DFT results

According to PET-MAD-S 1.6+D3(BJ) (machine-learned potential), Cr2S3Se (P3m1) (at 6 GPa) (remark: without LO-TO splitting) has a highest optical phonon frequency at Γ of 535 cm⁻¹.
At the Stillinger-Weber (force field) level, Zn₄Hg₂S₃Se₃ (P3m1, #156) (uniaxial [0001] strain of +2%) shows a strain energy of 2.427 meV/atom and a σ_uniaxial (tensile > 0) of 1.692 GPa.
According to PET-OMAD-S (machine-learned potential), ScInSe3 (P21/m) has a bulk elastic modulus of 30 GPa.
At the DFT (PBEsol) level, AlGa₃Sb₃As (Pm, #6) shows a longitudinal wave velocity of the polycrystalline aggregate of 4.322 km/s, a speed of sound (shear waves, polycrystal) of 2.450 km/s and a Debye temperature from elastic constants of 269.8 K.
At the r2SCAN meta-GGA level, Ga₃AuLa (I4mm, #107) (with the lattice vectors of LaNiGa₃) shows a phonon-limited basal-plane resistivity at 300 K of 15.88 μΩ-cm, a c-axis electron-phonon resistivity at 300 K of 17.17 μΩ-cm, an electron-phonon interaction constant lambda of 0.294 and an electron mean free path λ (300 K) of 13.84 nm.
At the r2SCAN meta-GGA level, ZnMg₄Te₅ (R3m, #160) shows a formation energy of -0.95 eV per atom.
At the PBEsol on HSE06 bands+SOC level, Sr₂SSe (P4/mmm, #123) (biaxial ε_∥ = -1.5%, (110) plane) shows a mean mobility of electrons over crystal directions at 300 K of 52.62 cm²/(V s), a directionally averaged electron mobility in the plane of the applied strain at T = 300 K of 51.59 cm²/(V s) and a cross-plane electron mobility (normal to the strained plane, 300 K) of 54.68 cm²/(V s).
At the DFT (PBEsol) level, In₃Ag₃Te₅Se (Cm, #8) shows a mass per unit volume of 7.562 g/cm^3, an average nearest-neighbor distance of 2.853 angstrom, a cell parameter a of 7.204 angstrom, a b lattice parameter of 12.53 angstrom, a c lattice constant of 7.159 angstrom and an interaxial angle β in the conventional cell of 109.7 deg.
At the r2SCAN+SOC level, Zn₄Cu₆VTa (I4/mmm, #139) (at p = 15 GPa) shows a DOS within ~0.4 eV of E_F of 0.439 states/eV per atom.
At the DD-r2SCANH level, Li₄RbCsAs₂ (Pmm2, #25) shows a calculated band gap E_g of 1.82 eV.
At the optB88-vdW level, InZrSeS (R3m, #160) shows a calculated band gap E_g of 0.00 eV.
According to r2SCAN meta-GGA, V2MoO8 (Cmm2) (-0.75% uniaxial strain along [010]) has a cell parameter a of 3.650 angstrom, a b lattice parameter of 19.00 angstrom, a mass per unit volume of 3.743 g/cm^3, an average nearest-neighbor distance of 1.718 angstrom, a distance from molybdenum to the closest atom in its first coordination shell of 1.690 angstrom and a longest center-to-vertex distance in the Mo coordination polyhedron of 1.895 angstrom. Measurements on V2MoO8 (Cmm2) find a = 3.62, b = 19.4, c = 4.13 Å (diffraction, on the paper's own axes).